With PBE, we obtain for LuNi5 (P6/mmm) (+1% uniaxial strain along [1-100]) a volume of 13 Å³ per atom. As measured, unstrained LuNi5 (P6/mmm) has a volume of 13.39 Å³/atom (diffraction).

With MACE-MPA-0 (machine-learned potential), we obtain for Al10 Nb1 W1 (#149) a volume of 15 Å³ per atom.

Calculations on As1 In3 P2 (#44) with GFN1-xTB (tight binding) yield a volume of 27 Å³ per atom.

Calculations on O2 Sn1 Zn1 (#6) (at p = 1.5 GPa) with rev-vdW-DF2 yield a volume of 17 Å³ per atom.

Calculations on O6 Si1 Ti1 Zn2 (#123) with SevenNet-l3i5 (machine-learned potential) yield a volume of 10 Å³ per atom.

Calculations on In1 Lu3 N4 (#139) with PBEsol yield a volume of 13 Å³ per atom.

With MACE-MPA-0 (machine-learned potential), we obtain for T′-praseodymium cuprate ((001)-plane biaxial strain: +1%) a volume of 14 Å³ per atom. Measurements on unstrained Pr2CuO4 (I4/mmm) find a volume of 13.69 Å³/atom (diffraction).

With PBEsol, we obtain for Al9 Ta1 Ti1 W1 (#42) a volume of 15 Å³ per atom.

Calculations on In3PSb2 (I-4m2) (+1.5% biaxial strain in the (001) plane) with PBE yield a volume of 33 Å³ per atom.

With SevenNet-0 (machine-learned potential), we obtain for Cr1 O3 Sb1 (#99) (at p = 6 GPa) a volume of 12 Å³ per atom.

Calculations on ordered Ta0.25Nb0.75N (#5) (C2 ordering, 50% unlike pairs) with PBEsol yield a volume of 11 Å³ per atom.

Calculations on antiperovskite La3InN with CHGNet 0.3.0 (machine-learned potential) yield a volume of 27 Å³ per atom. As measured, it has a volume of 26.96 Å³/atom (diffraction).

With PET-OMat-S+D3(BJ) (machine-learned potential), we obtain for 1T-hafnium disulfide (#164) a volume of 21 Å³ per atom.

With revTPSS, we obtain for Al1 As2 B1 (#31) a volume of 18 Å³ per atom.

With MACE-MPA-0 (machine-learned potential), we obtain for Hf1 O8 Si1 Zr2 (#35) a volume of 12 Å³ per atom.

With PBEsol, we obtain for C1 N4 Ti5 (#12) ((001)-plane biaxial strain: -1%) a volume of 9 Å³ per atom.

With PBEsol, we obtain for bismuth vanadate (BiVO4) (#65) a volume of 13 Å³ per atom. Experiment gives BiVO4 (Pbcn) a volume of 13.51 Å³/atom (diffraction).

With WC, we obtain for wurtzite BAs (P63mc) a volume of 14 Å³ per atom. Experiment gives BAs (F-43m) a volume of 13.63 Å³/atom (diffraction).

Calculations on ordered Ge0.125Si0.875 (#146) with PBE yield a volume of 19 Å³ per atom.

Calculations on titanium monosilicide (TiSi) (#65) ((001)-plane biaxial strain: +3%) with PET-OMat-S (machine-learned potential) yield a volume of 15 Å³ per atom.

Calculations on C3 Hf3 N4 Nb4 (#8) (ε_[010] = -0.5%, uniaxial) with PBEsol yield a volume of 11 Å³ per atom.

Calculations on ordered Sn0.2Si0.8C (#119) ((100)-plane biaxial strain: +0.75%) with PET-MAD-S 1.6 (machine-learned potential) yield a volume of 12 Å³ per atom.

With MACE-MPA-0 (machine-learned potential), we obtain for HfTi3Si4 (Pm) (-1.2% uniaxial strain along [001]) a volume of 15 Å³ per atom.

With LDA, we obtain for Pb1 Se1 Sn1 Te1 (#123) (ε_[110] = -2%, uniaxial) a volume of 29 Å³ per atom.